Computed values

According to PBE+D3(BJ), In4SbAs3 (space group No. 215) has a formation energy of -0.13 eV per atom.
At the r2SCANh level, 3R-AlCuO2 shows a calculated band gap of 3.17 eV.
At the PBEsol level, InAlSb2 (space group P-4m2) shows a volume of 31.8 Å³ per atom.
According to PBEsol, Al2GaPN4 (space group No. 121) has a volume of 11.0 Å³ per atom.
According to PBEsol, beta-Sn (space group I41/amd) (-1% biaxial strain in the (001) plane) has a resistivity times mean free path, ρλ (in the basal plane) of 7.868 10⁻¹⁶ Ω m², a resistivity times mean free path, ρλ (along c) of 9.216 10⁻¹⁶ Ω m², an energy relative to the unstrained cell of 2.071 meV/atom and a mean in-plane stress, positive in tension of -1.349 GPa.
According to PBEsol, fergusonite NbLaO4 (space group No. 15) has a volume of 13.5 Å³ per atom. Experimentally, it has a volume of 13.95 Å³/atom (diffraction).
According to MACE-MPA-0 (machine-learned potential), C54-TiSi2 (+1% biaxial strain in the (001) plane) has a volume of 14.2 Å³ per atom. In the lab, unstrained TiSi2 (Fddd) shows a volume of 14.14 Å³/atom (diffraction).
At the LDA level, O3-RhNaO2 (remark: doubtful) shows an electron effective mass of 0.86 electron masses.
According to PBE, zinc-blende AlP (space group No. 216) has a hole mass (harmonic mean over directions) of 0.352 m_e.
According to r2SCAN, SiGe (space group No. 164) (+3.6% uniaxial strain along [0001], other dimensions held) has a calculated smallest direct gap of 0.358 eV.
According to r2SCAN, AlGaN2 (space group No. 160) has a calculated smallest direct gap of 3.357 eV.
According to r2SCAN, ZrHfN2 (space group No. 187) has an elastic Debye temperature of 567.2 K.
At the PET-OMat-S+D3(BJ) (machine-learned potential) level, half-Heusler TaFeSb (space group F-43m) shows a lowest optical phonon at the zone centre (negative if imaginary) of 184.1 cm⁻¹, a mean lattice thermal conductivity at 300 K of 27.31 W/(m K) and a mean lattice thermal conductivity at 300 K with a single isotope of each element of 27.52 W/(m K). Measurements on it find a thermal conductivity of 8.8 W/(m K) (polycrystal, 295 K, laser flash).
At the PBE+D3(BJ) level, zinc-blende CdS (space group F-43m) shows a volume of 25.6 Å³ per atom. In experiments on it, the volume is 24.81 Å³/atom (diffraction).
At the PBEsol level, SnIn2Au (space group No. 187) (on the lattice of AuAg2Sn) shows a resistivity times mean free path, ρλ (along c) of 7.511 10⁻¹⁶ Ω m².
At the PBEsol level, Li2O (space group No. 225) (-1% biaxial strain in the (001) plane) shows a hole mass (harmonic mean over directions) of 1.326 m_e, an energy relative to the unstrained cell of 1.136 meV/atom and a mean in-plane stress, positive in tension of -2.307 GPa.
At the PET-OMAD-S (machine-learned potential) level, wurtzite MgTe (space group P63mc) shows a bulk modulus of 36 GPa.
According to PBEsol, Cd2MgS3 (space group No. 156) has a density of 3.977 g/cm³, a mean distance to the nearest neighbour of 2.484 Å, a lattice constant a of 4.086 Å, a lattice constant c of 9.974 Å and a mean distance from the S site to its 4 nearest neighbours of 2.500 Å.
According to PBE+U, 3R-CuLaO2 (remark: doubtful) has a hole mass (harmonic mean over directions) of 4.149 m_e.
According to PBE, AlAs (-1% biaxial strain in the (111) plane) has a volume of 23.3 Å³ per atom. Experimentally, unstrained AlAs (F-43m) has a volume of 22.67 Å³/atom (diffraction).
At the PBE level, antifluorite Li2S (space group No. 225) shows a calculated band gap of 3.39 eV.
At the PET-OMAD-S (machine-learned potential) level, defect chalcopyrite Ga2ZnTe4 (space group No. 82) shows a shear modulus (Hill average) of 20.66 GPa, a Young's modulus (Hill average) of 51.26 GPa, an elastic constant C11 of 49.69 GPa, an elastic constant C12 of 21.97 GPa, an elastic constant C13 of 25.12 GPa and an elastic constant C33 of 52.72 GPa.
At the LDA level, NiMgP (space group No. 216) shows a density of states within about 0.2 eV of the Fermi level of 0.497 states/eV per atom, a mean Fermi velocity of 5.822 10⁵ m/s, a shear modulus (Hill average) of 45.76 GPa, a Young's modulus (Hill average) of 122.5 GPa, an elastic constant C11 of 193.4 GPa and an elastic constant C12 of 92.93 GPa.
At the PBE level, CsCl-type AgLi (space group No. 221) shows a density of states within about 0.2 eV of the Fermi level of 0.291 states/eV per atom, a shear modulus (Hill average) of 13.85 GPa, a Young's modulus (Hill average) of 37.41 GPa, an elastic constant C11 of 47.04 GPa, an elastic constant C12 of 39.07 GPa and an elastic constant C44 of 29.69 GPa.